hcp holmium by BLYP -> mean atomic volume 32 Å^3/atom [lab value: volume 31.12 Å³/atom (diffraction)]
sulvanite copper niobium selenide in P-43m by HSEsol -> calculated VBM–CBM gap 2.2 eV [lab value: band gap 2.14 eV (powder, optical absorption)]
Bi2Mo2O9 in P2_1/c by r2SCAN (remark: the highest of several in any direction) -> zone-centre longitudinal optic mode frequency 925 1/cm
orthorhombic arsenic(V) oxide by MS2 -> calculated VBM–CBM gap 2.5 eV